Simulation summary

La-Cd compound La$_3$Cd$_2$ (I4/mmm, no. 139) by HSEsol (remark: without LO-TO splitting) → maximum zone-center phonon frequency (no LO-TO splitting) 103 cm^-1
InGa2AlSb2As2 (Cm), -2% uniaxial strain along [001] by SevenNet-0 (machine-learned potential) (remark: without LO-TO splitting) → maximum zone-center phonon frequency (no LO-TO splitting) 302 cm^-1
Ga$_3$AlN$_3$As (P3m1, no. 156), strained +1.2% in shear between [1$\bar{1}$00] and [11$\bar{2}$0] by DFT (PBEsol) (remark: without LO-TO splitting) → maximum zone-center phonon frequency (no LO-TO splitting) 621 cm^-1
barium strontium chloride (Ba$_2$SrCl$_6$) (P$\bar{6}$2m, no. 189), strained +4.5% in shear between [1$\bar{1}$00] and [0001] by r²SCAN+D3(BJ)-ATM (remark: without LO-TO splitting) → maximum zone-center phonon frequency (no LO-TO splitting) 234 cm^-1
zinc-blende CdS, strained +6.75% in shear between [001] and [110] by DFT (PBEsol) (remark: without LO-TO splitting) → maximum zone-center phonon frequency (no LO-TO splitting) 233 cm^-1; vs expt.: CdS (F-43m): highest zone-centre phonon = 246 cm⁻¹ (film, 4.1 nm, 100 K, in situ resonant Raman)
Cu$_4$TeSe$_5$ (I4/m, no. 87) by r2SCAN meta-GGA (remark: without LO-TO splitting) → maximum zone-center phonon frequency (no LO-TO splitting) 194 cm^-1
barium calcium silver arsenide (BaCaAg$_2$As$_2$) (P$\bar{3}$m1, no. 164) by BEEF-vdW (remark: without LO-TO splitting) → maximum zone-center phonon frequency (no LO-TO splitting) 180 cm^-1
KB2SbO6 (R-3) by SevenNet-l3i5 (machine-learned potential) (remark: without LO-TO splitting) → maximum zone-center phonon frequency (no LO-TO splitting) 1177 cm^-1
Ni-In compound NiIn$_6$ (P4/mmm, no. 123) by DFT (PBEsol) (remark: without LO-TO splitting) → maximum zone-center phonon frequency (no LO-TO splitting) 173 cm^-1
Sc$_2$SbTe (R$\bar{3}$m, no. 166) by r2SCAN meta-GGA (remark: without LO-TO splitting) → maximum zone-center phonon frequency (no LO-TO splitting) 215 cm^-1
Sr4PbTeSe4 (I4/m) by r2SCAN meta-GGA (remark: without LO-TO splitting) → maximum zone-center phonon frequency (no LO-TO splitting) 150 cm^-1
C15 TaCo$_2$ by SevenNet-0 (machine-learned potential) (remark: without LO-TO splitting) → maximum zone-center phonon frequency (no LO-TO splitting) 311 cm^-1
Sc-Zr-Zn compound Sc$_2$ZrZn (P4/mmm, no. 123) by r2SCAN meta-GGA (remark: without LO-TO splitting) → maximum zone-center phonon frequency (no LO-TO splitting) 196 cm^-1
CdSnP$_2$ chalcopyrite, strained +4.5% in shear between [110] and [001] by DFT (PBEsol) (remark: without LO-TO splitting) → maximum zone-center phonon frequency (no LO-TO splitting) 340 cm^-1
PbSnSe2 (P4/mmm), -0.8% biaxial strain in the (001) plane by r2SCAN meta-GGA (remark: without LO-TO splitting) → maximum zone-center phonon frequency (no LO-TO splitting) 90 cm^-1
KAlSeTe (I2$_1$2$_1$2$_1$, no. 24), [010] axis strained uniaxially by +3.6% by r2SCAN meta-GGA (remark: without LO-TO splitting) → maximum zone-center phonon frequency (no LO-TO splitting) 376 cm^-1
Hf2Al (P63/mmc) by DFT (PBEsol) (remark: without LO-TO splitting) → maximum zone-center phonon frequency (no LO-TO splitting) 305 cm^-1
Hf-Ti-Mo-Pd compound HfTiMoPd (P4mm, no. 99) by DFT (PBEsol) (remark: without LO-TO splitting) → maximum zone-center phonon frequency (no LO-TO splitting) 278 cm^-1
B2 MnPd (Pm-3m), +2.4% biaxial strain in the (001) plane by MACE-MPA-0 (machine-learned potential) (remark: not the ground state; without LO-TO splitting) → maximum zone-center phonon frequency (no LO-TO splitting) 182 cm^-1
Ge$_2$BiSbSe$_5$ (Cm, no. 8), +1% strain along [100], no Poisson relaxation by SevenNet-0 (machine-learned potential) (remark: without LO-TO splitting) → maximum zone-center phonon frequency (no LO-TO splitting) 177 cm^-1
potassium sodium vanadium oxide (KNa$_2$VO$_4$) (I$\bar{4}$2m, no. 121), 2.5 GPa by r2SCAN meta-GGA (remark: without LO-TO splitting) → maximum zone-center phonon frequency (no LO-TO splitting) 842 cm^-1
alpha-PbO (P4/nmm, no. 129), biaxially strained by +3% in the (110) plane, cell otherwise fixed by DFT-LDA (remark: without LO-TO splitting) → maximum zone-center phonon frequency (no LO-TO splitting) 416 cm^-1
zirconium niobium silicide (Zr$_3$NbSi$_4$) (Pm, no. 6) by MACE-MPA-0 (machine-learned potential) (remark: without LO-TO splitting) → maximum zone-center phonon frequency (no LO-TO splitting) 371 cm^-1
SrMo$_2$Si$_2$C (P4/mmm, no. 123) by DFT (PBEsol) (remark: without LO-TO splitting) → maximum zone-center phonon frequency (no LO-TO splitting) 574 cm^-1
Zn$_2$HgAsI$_3$ (Pm, no. 6) by r2SCAN meta-GGA (remark: without LO-TO splitting) → maximum zone-center phonon frequency (no LO-TO splitting) 256 cm^-1
Ga$_4$PAsSb$_2$ (Pmm2, no. 25), [010] axis strained uniaxially by +1.5% by r2SCAN meta-GGA (remark: without LO-TO splitting) → maximum zone-center phonon frequency (no LO-TO splitting) 324 cm^-1
Zr-Ga-Al compound ZrGaAl$_2$ (I4/mmm, no. 139), 20 GPa by r2SCAN meta-GGA (remark: without LO-TO splitting) → maximum zone-center phonon frequency (no LO-TO splitting) 379 cm^-1
Ta2Ir (I4/mcm) by DFT (PBEsol) (remark: without LO-TO splitting) → maximum zone-center phonon frequency (no LO-TO splitting) 264 cm^-1
calcium tin telluride (CaSn$_2$Te$_3$) (P$\bar{3}$m1, no. 164) by PET-MAD-S 1.6 (machine-learned potential) (remark: without LO-TO splitting) → maximum zone-center phonon frequency (no LO-TO splitting) 179 cm^-1
WC-type ZrS, (10$\bar{1}$0)-plane biaxial strain: +2% by DFT-LDA (remark: without LO-TO splitting) → maximum zone-center phonon frequency (no LO-TO splitting) 328 cm^-1
zinc-blende MgSe (F-43m) by r2SCAN meta-GGA (remark: without LO-TO splitting) → maximum zone-center phonon frequency (no LO-TO splitting) 272 cm^-1
Ba-Ca-Ni compound BaCaNi (P2$_1$/m, no. 11), [100] axis strained uniaxially by +1% by GAM (remark: without LO-TO splitting) → maximum zone-center phonon frequency (no LO-TO splitting) 173 cm^-1